| Crystal | Symmetry | Functional | Remark | Result | experiment |
|---|---|---|---|---|---|
| Zn4B6O13 | I-43m | HSE06 | - | theoretical band gap 5.48 eV | band gap 5.82 eV (powder, absorption spectroscopy) |
| OsLaGe2 | P21/m | r2SCAN | - | magnetic moment per atom 0.00 μB/atom | - |
| crystal of GaN grown under hydrogen at 10^−2 bar, anion share 1 and a temperature of 750 °C, with magnesium doping of 10^15 per cm³ | - | VASP (PBEsol) | hydrogen from H2 or its compound with the anion, whichever gives it the lower chemical potential | acceptor depth 0.218 eV | - |
| Cd4P2Cl3 | Pa-3 | r²SCAN+rVV10 | - | shallow-donor binding energy in the hydrogenic effective-mass approximation 56.17 meV; aB* of a hydrogen-like donor 11.9 Å; static dielectric constant for point-charge screening 11.1 | - |
| (111)-oriented germanium strained by +1% and fully capped with CH3 and CN groups in a 2:1 ratio | - | HSE06 | - | depth of the valence band maximum below the vacuum level 5.57 eV | - |
| +1%-strained Al34Ga10B4N48 containing Si as an impurity | - | VASP (PBEsol, Makov-Payne) | - | depth of the thermodynamic transition level ε(+/−) -0.142 eV; E_opt 0.881 eV | - |
| Ba2Na8K2O7 | P-3m1 | r2SCAN | - | D_calc 3.39 g/cm³; E_hull (compound itself excluded from the hull) 17 meV/atom; cohesion energy 3.41 eV per atom | - |
| TbNi4Sn | F-43m | r2SCAN | - | formation enthalpy -0.34 eV per atom | - |
| Si: silicon with 2 Pd and 1 H added, in charge state +1, structure a65205 | - | Our DFT code (PBEsol) | - | energy relative to the initial configuration -0.77 eV | - |
| Mg2LaCaSi2 | P4mm | r2SCAN | - | formation enthalpy -0.50 eV per atom | - |
| CaSiSe3 | P21/c | r²SCAN+rVV10 | - | magnetic moment per atom 0.00 μB/atom | - |
| Mo6LiS8 | P1 | r2SCAN | - | D_calc 5.09 g/cm³; cohesion energy 4.82 eV per atom; electronic DOS g(EF) 0.554 per eV per atom | - |